Computed values

SO₂ (Aea2, orthorhombic) by PET-MAD-S 1.6+D3(BJ) (machine-learned potential) -> volume per atom 18 Å^3/atom; vs experiment: volume 18.45 Å³/atom (143 K, diffraction)
Na₂HgGeS₄ (I4̄2m, tetragonal) by HSE06 hybrid DFT -> calculated band gap 2.3 eV